Computed values

PZT 50/50 in P4mm, bismuth substituting for lead (site 2 of 2), 1 in 8 by PBEsol (remark: doubtful: the moment doesn't fit the electron count, so bands are partly filled on this k-mesh) -> calculated width of the largest electronic gap close to EF 1.939 eV, calculated gap between the highest occupied and lowest unoccupied levels 0.000 eV
gallium selenide in C2/m by LDA -> calculated energy gap 0.74 eV; vs measured: GaSe (2H epsilon layered hexagonal, P-6m2): band gap 1.96 eV (300 K, photoconductivity spectroscopy)
TiPN3 in Amm2, carbon substituting for nitrogen (next to 1 P), 1 in 18 by RPBE -> net magnetic moment of the simulation cell (spin only) 1 μB, highest spin moment of any atom 0.517 μB
CrNbSe4 in P2/m by rev-vdW-DF2 -> formation energy -0.64 eV atom⁻¹
GeBi2S2Te2, 2D sheet by PBEsol -> a-axis lattice constant 4.091 Å, thickness t measured between outermost atomic centres 10.42 Å
1T-hafnium disulfide, 2D sheet, 4 layers by PBE0@PBE -> calculated minimum direct energy gap 3.631 eV
lithium aluminum disulfide in I-42d by PET-OMAD-S (machine-learned potential) -> compression modulus 46 GPa
rock-salt PbSe in Fm-3m, (110) surface, 8.8 Å film by rVV10 (remark: doubtful: it includes the strain energy of another functional's geometry) -> E_surf 0.51 J/m²
Sn3CGe2 in P3m1, (11-20) surface plane, 4.1 Å film by PBE -> average distance from each atom to its closest neighbor 2.384 Å, film thickness (nucleus to nucleus) 3.259 Å, shortest interatomic distance 2.097 Å
LiCoAs in P4/nmm, neutral vacant cobalt site, 24-atom cell, from the pure elements by PET-OMat-S (machine-learned potential) -> defect formation enthalpy ΔHf 1.01 eV
anatase titanium dioxide, nitrogen substituting for oxygen, under +2.4% of biaxial strain in the (001) plane, 25% N by LDA -> net magnetic moment of the simulation cell (spin only) 1 μB, highest spin moment of any atom 0.264 μB
bcc barium by PET-OMat-S (machine-learned potential) -> compression modulus 8 GPa; vs measured: bulk modulus 9.3 GPa (quoted experiment)
LuSc3Au4Sn4 in P-43m by PET-OMAD-S (machine-learned potential) -> compression modulus 93 GPa
Cu2InAlO4 in P-3m1, (11-20) surface plane, 7.7 Å film by LDA -> calculated energy gap 0.41 eV
Ca3Ag3Sb2As in P-62m by PET-OMAD-S+D3(BJ) (machine-learned potential) -> Voigt–Reuss–Hill shear modulus 38.17 GPa, Hill-averaged Young's modulus 96.21 GPa, C11 113.2 GPa, C12 43.23 GPa, C13 45.65 GPa, C33 106.6 GPa
chalcopyrite zinc tin antimonide, (110) surface plane, 6.7 Å film by HSEsol -> calculated minimum direct energy gap 0.729 eV; vs measured: bulk ZnSnSb2 (chalcopyrite, I-42d): band gap 0.4 eV (298 K)